DFT results

Within r2SCAN, BiNbHTe (R3m) is found to have a maximum local magnetic moment of 0.22 μB, a saturation magnetization of 0.07 T, a magnitude of the spin polarisation of the Fermi-level density of states of 18 % and a lowest energy among non-FM spin configurations, referenced to FM of 0.0 meV per magnetic atom.

Within r²SCAN+rVV10, BaCo2P2 (I4/mmm) (remark: the magnetic order is undecided) is found to have a maximum local magnetic moment of 0.53 μB, a saturation magnetization of 0.13 T, a magnitude of the spin polarisation of the Fermi-level density of states of 40 % and a lowest energy among non-FM spin configurations, referenced to FM of 1 meV per magnetic atom.

Ti2NbIn (P4/mmm) was studied in r2SCAN, where its maximum local magnetic moment equals 0.54 μB, its saturation magnetization equals 0.00 T, its magnitude of the spin polarisation of the Fermi-level density of states equals 0.0 % and its lowest energy among non-FM spin configurations, referenced to FM equals -18.1 meV per magnetic atom.

Within r2SCAN, Y4NbTe5 (I4/m) is found to have a maximum local magnetic moment of 1.96 μB, a saturation magnetization of 0.00 T, a magnitude of the spin polarisation of the Fermi-level density of states of 0.0 % and a lowest energy among non-FM spin configurations, referenced to FM of -42 meV per magnetic atom.

Li3FeF6 (C2) was studied in r²SCAN+U, where its maximum local magnetic moment equals 4.08 μB, its saturation magnetization equals 0.00 T and its lowest energy among non-FM spin configurations, referenced to FM equals -1 meV per magnetic atom.

Within r2SCAN, Li12BaSn (Fm-3c) is found to have a maximum local magnetic moment of 0.15 μB, a saturation magnetization of 0.06 T and a magnitude of the spin polarisation of the Fermi-level density of states of 30 %.

La2NiMnO6 (P21/c) was studied in r²SCAN+U, where its maximum local magnetic moment equals 2.73 μB, its saturation magnetization equals 0.50 T and its lowest energy among non-FM spin configurations, referenced to FM equals 30 meV per magnetic atom. In experiments on it, the saturation moment per atom is 0.425 μB (B-site ordered monoclinic double perovskite, ceramic, 10 K, SQUID-VSM magnetometry). In experiments on La2NiMnO6 (double perovskite), the ordered moment is 3 μB (ceramic, for Mn, neutron diffraction).

Within r²SCAN+rVV10, Cu2BeF6 (Pnma) is found to have a maximum local magnetic moment of 0.75 μB, a saturation magnetization of 0.00 T and a lowest energy among non-FM spin configurations, referenced to FM of -13.8 meV per magnetic atom.

Within r2SCAN, Na2FeAgAs2 (P-4m2) is found to have a maximum local magnetic moment of 3.34 μB, a saturation magnetization of 0.00 T and a lowest energy among non-FM spin configurations, referenced to FM of -252 meV per magnetic atom.

Within r2SCAN, Yb4MgRh6Sb6 (Im-3m) (remark: the magnetic order is undecided) is found to have a maximum local magnetic moment of 0.25 μB, a saturation magnetization of 0.03 T, a magnitude of the spin polarisation of the Fermi-level density of states of 82 % and a lowest energy among non-FM spin configurations, referenced to FM of 1 meV per magnetic atom.

BiTh2O2 (I4/mmm) was studied in r2SCAN, where its maximum local magnetic moment equals 0.13 μB, its saturation magnetization equals 0.11 T, its magnitude of the spin polarisation of the Fermi-level density of states equals 93 % and its lowest energy among non-FM spin configurations, referenced to FM equals 154.3 meV per magnetic atom.

Within r2SCAN, Nb6CoGe (Pm-3) is found to have a maximum local magnetic moment of 1.67 μB, a saturation magnetization of 0.00 T, a magnitude of the spin polarisation of the Fermi-level density of states of 0.0 % and a lowest energy among non-FM spin configurations, referenced to FM of -8 meV per magnetic atom.